Simulation summary

formula	space group	system	theory	result	lab value
AuI	C2/m, #12	-	SCAN0	calculated minimum vertical band gap 3.070 eV	-
PtCs₂F₆	Fm-3m, #225	-	LDA	calculated minimum vertical band gap 2.882 eV	-
MoZnO₄	P2₁/c, #14	biaxially strained by -0.5% in the (001) plane	PBEsol	calculated minimum vertical band gap 4.217 eV	unstrained MoZnO4 (wolframite, P2/c): band gap = 3.22 eV
PbHg2ZnTe4	R3m	on the lattice of CdHg2ZnTe4	HSE06	calculated minimum vertical band gap 1.096 eV	-
Al₃NAs₂	I-4m2, #119	biaxially strained by +1.5% in the (001) plane	GW (G0W0 from r²SCAN)	calculated minimum vertical band gap 1.398 eV	-
Bi₂BaS₄	R-3m, #166	in the unit cell of SrBi₂S₄	rVV10	calculated minimum vertical band gap 0.764 eV	-
Ga₃AlIn₂As₆	P1, #1	in the unit cell of In₂AlGa₃P₆	r²SCAN	calculated minimum vertical band gap 1.547 eV	-
Li2O	Fm-3m	-4.5% biaxial strain in the (110) plane, other dimensions held	r²SCAN	calculated minimum vertical band gap 7.084 eV	-
Cd₂MgCl₆	C2/m, #12	-	RS-DDH	calculated minimum vertical band gap 6.713 eV	-
SrAl4O7	C2/c	-	HSE06	calculated minimum vertical band gap 5.547 eV	SrAl4O7 (C2/c): optical gap = 5.11 eV (powder, doped with 15% Dy3+, combustion synthesis, UV absorption)
GaAl2N3	Immm	-2.4% uniaxial strain along [010], other dimensions held	r²SCAN	calculated minimum vertical band gap 3.670 eV	GaAl2N3 (alloy, P63mc): band gap = 4.87 eV (film, optical transmittance and reflectance)
Bi₂Se₃	P-3m1, #164	-	HSE12s	calculated minimum vertical band gap 0.906 eV	Bi2Se3 (tetradymite, R-3m): band gap = 0.27 eV (298 K)
BeO	P42/mnm	+1% uniaxial strain along [110]	HSE06	calculated minimum vertical band gap 9.158 eV; strain energy 0.795 meV atom⁻¹; uniaxial stress (tension positive) 3.605 GPa	unstrained BeO (P63mc): band gap = 10.6 eV
TiO₂	Pna2₁, #33	-	HSE06	calculated minimum vertical band gap 5.008 eV	TiO2 (anatase, I41/amd): smallest direct gap = 3.5 eV
Al₂NP	R3m, #160	biaxially strained by -1.5% in the (0001) plane	HSE06	calculated minimum vertical band gap 0.184 eV; strain energy 5.914 meV atom⁻¹; average in-plane stress (tensile positive) -4.202 GPa	-
ordered Zn₀.₂₅Cd₀.₇₅Te₀.₇₅S₀.₂₅	Cm, #8	-	HSE06	calculated minimum vertical band gap 1.597 eV	-
AuRb₂H₅	I4mm, #107	biaxially strained by +2.4% in the (001) plane	GW (G0W0 from r²SCAN)	calculated minimum vertical band gap 3.787 eV	-
Zn₃S₂Te	I-4m2, #119	-	r²SCANh	calculated minimum vertical band gap 2.188 eV	-
BiLaO₄	I4₁/a, #88	-	r²SCAN	calculated minimum vertical band gap 1.706 eV	-
ordered Ga₀.₄Al₀.₆N	Imm2, #44	-	HSE06	calculated minimum vertical band gap 4.233 eV	Ga0.4Al0.6N (alloy, wurtzite, P63mc): band gap = 4.72 eV (film, 295 K, optical transmission)
RaSnF6	R-3	at 3 GPa	HSE06	calculated minimum vertical band gap 7.840 eV	-
Al₅In₂P₃As₄	R3m, #160	-	HSE06	calculated minimum vertical band gap 1.819 eV; directionally averaged hole effective mass (harmonic mean) 0.285 m_0	-
ZrGeO₄	Cmmm, #65	-	AM05	calculated minimum vertical band gap 1.344 eV	-
Zn₄BeS₄Te	R3m, #160	uniaxial strain ∥ [11-20]: -1.2%	r²SCAN	calculated minimum vertical band gap 0.654 eV	-
ordered Cs₁.₅Rb₀.₅Te	P-4m2, #115	biaxially strained by +1.5% in the (001) plane	r²SCAN	calculated minimum vertical band gap 2.183 eV	-
InAlS3	R3m	-	MS0	calculated minimum vertical band gap 2.660 eV	-
ZnAlAsSe	R3m	-1.5% biaxial strain in the (0001) plane, other dimensions held	GW (G0W0 from r²SCAN)	calculated minimum vertical band gap 2.798 eV	-
CdHgZn4Se6	P3m1	-	HSE06	calculated minimum vertical band gap 1.163 eV	-
ordered KNa₀.₅Li₀.₅ZnS₂	C222, #21	-	HISS	calculated minimum vertical band gap 3.789 eV	-
Pt₂SnS₄Se₂	P3m1, #156	+3% axial strain along [1-100] at fixed cross-section	DD-PBE0	calculated minimum vertical band gap 1.289 eV	-
ordered In₀.₂Sc₀.₂Al₀.₆N	R3m, #160	in the unit cell of InGaAl₃N₅	optB88-vdW	calculated minimum vertical band gap 1.851 eV	-
ordered Ga₀.₂₅Al₀.₇₅N	R3m, #160	+2% (0001) biaxial strain, out-of-plane dimension fixed	GW (G0W0 from PBE)	calculated minimum vertical band gap 4.272 eV	Ga0.25Al0.75N (alloy, wurtzite, P63mc): band gap = 5.25 eV (film, 300 K, deep-UV photoluminescence)